Cu2Ru3Ti4 (No. 139)
functional: GGA-PBE
minimum plasma frequency over all directions: 2.00 eV
largest principal value of the plasma frequency tensor: 3.73 eV
rms electron velocity at the Fermi level: 3.42 10⁵ m/s
resistivity scaling figure of merit ρ0 × λ: 18.8 10⁻¹⁶ Ω m²
(ρλ)_min (best transport axis): 13.8 10⁻¹⁶ Ω m²
resistivity–mean free path product along the least favorable axis: 66.5 10⁻¹⁶ Ω m²

CaFH (No. 62), gap: HSE06, wavelength: 589, thickness: 500
functional: r²SCAN+rVV10 with independent particles and HSE06's gap, at 589 nm
refractive index n at 589 nm (below the direct band gap): 1.73
Δn at 589 nm (for hν < direct Eg): 0.014

Be5Pd (No. 216)
functional: r²SCAN
volume per atom: 9 A^3/atom

LiPd2Ga3 (P-3m1)
functional: r²SCAN, Reuss's bound at 300 K
r2SCAN-calculated K_Reuss at 300 K: 101.1 GPa

NbPtAu (Pmmn)
functional: GGA-PBEsol
ΔHf: -0.5 eV/atom

MoTe3SeI (P-1)
functional: rev-vdW-DF2
magnetization M: 0.0 μB per atom

S2SbTl (No. 15)
functional: r²SCAN
ΔHf: -0.4 eV/atom

Pt2SbTe (No. 160)
functional: r²SCAN+rVV10
largest principal value of the plasma frequency tensor: 7.21 eV
mean in-plane plasma energy ħω_p: 7.21 eV

AgGaTe2 (No. 26)
functional: HSE
ΔHf: -0.4 eV/atom
experimental value: AgGaTe2 (I-42d): formation enthalpy = -0.3099 eV/atom (298 K, EMF)

Al2CaZn2 (No. 139)
functional: PBEsol with the coupling to phonons
electronic heat capacity coefficient γel: 5.39 mJ/(mol K²)

AsMgRb (No. 129), temperature: 300
functional: self-consistent phonons (a learned potential corrected by PBEsol, on DFT's structure as the potential relaxed it when warm)
lowest static phonon frequency in the superlattice at 300 K (SCPH, PBEsol-corrected potential): 27 cm^-1
static frequency of the softest cell-doubling phonon at 300 K (SCPH, PBEsol-corrected potential): 27 cm^-1
static frequency of the lowest zone-center optical phonon at 300 K (SCPH, PBEsol-corrected potential): 69 cm^-1
σ^A (300 K, SCPH, PBEsol-corrected MLIP): 0.24
SCPH volume V at T = 300 K using an interatomic potential corrected to PBEsol: 28.71 A^3/atom
vibrational Helmholtz free energy F_vib at T = 300 K from SCPH calculations with a PBEsol-corrected interatomic potential: -38.8 meV per atom

LaPbZn (No. 194)
functional: r²SCAN
volume per atom: 27 A^3/atom

GeSnTe2 (No. 11)
functional: r²SCAN, of the electrons alone, at long wavelengths
n_max − n_min: 0.661
refractive index n: 4.390

BrCl3Pb (No. 2)
functional: DD-RSH-CAM with spin-orbit coupling
theoretical band gap Eg: 4.0 eV

BaCs2O2 (No. 72), element: Ba
functional: PET-OMAD, harmonic, on a structure that the potential relaxed and DFT didn't
wavenumber of the lowest-lying q = 0 optical phonon computed with an ML potential (negative for an unstable mode): -18 cm^-1
ω_max(Γ) (MLIP, no LO-TO splitting): 363 cm^-1
lowest vibrational wavenumber among modes that double the unit cell (machine-learned force field, negative when imaginary): -16 cm^-1
frequency of the most unstable phonon mode with a machine-learned interatomic potential (negative, or 0 if all modes are stable): -18 cm^-1
MLIP maximum phonon frequency: 389 cm^-1

S4Sc3Zr2 (No. 164)
functional: r²SCAN
volume per atom: 19 A^3/atom

PReW (No. 62)
functional: r²SCAN
theoretical density: 15.81 g/cc
E_hull (compound itself excluded from the hull): 187 meV per atom
atomisation energy per atom: 6.41 eV/atom
density of states at the Fermi level: 0.46 per eV per atom

BeTc2 (No. 139)
functional: r²SCAN
ΔHf: -0.2 eV/atom

AuBiLi (No. 216)
functional: r²SCAN
smallest principal plasma frequency ħω_p: 5.77 eV
total solar absorptance of a smooth, flat surface: 42 %
plasmonic figure of merit −ε′/ε″ at 633 nm: 0.00
power reflection coefficient at 633 nm: 44 %
T_vis (daylight, 10 nm thick film): 44 %

Na2PdTe2 (No. 36)
functional: r²SCAN, of the electrons alone, at long wavelengths
refractive index n: 3.002

AlNb6Te (No. 200)
functional: r²SCAN
logarithmic average phonon frequency ω_log in r2SCAN: 18.6 meV
defect-free London length λL with the r2SCAN functional: 106 nm
ξ0 (clean limit, r2SCAN): 4 nm
Fermi-surface variation of the superconducting energy gap Δ calculated with r2SCAN: 33 %
λ⟨ω²⟩ (r2SCAN): 613 meV²

BRbS2 (No. 160)
functional: r²SCAN+rVV10
volume per atom: 28 A^3/atom
experimental value: BRbS2 (R-3c): volume = 26.48 Å³/atom (diffraction)

Lu2RuZn (No. 123)
functional: linear response in PBEsol
electron-phonon coupling constant λ: 0.38

Ti5ZnBi3 (P63/mcm)
functional: r²SCAN+rVV10
remark: metallic, and in good metals electrons carry most of the heat
average sound velocity vm: 3.00 km s⁻¹
maximum speed of sound in any direction: 5.07 km s⁻¹
slowest speed of sound in any crystal direction: 2.58 km s⁻¹
polycrystalline specific acoustic impedance ρv_L: 43.3 MRayl
amorphous limit of the lattice thermal conductivity at 300 K from the Cahill model: 0.74 W m⁻¹ K⁻¹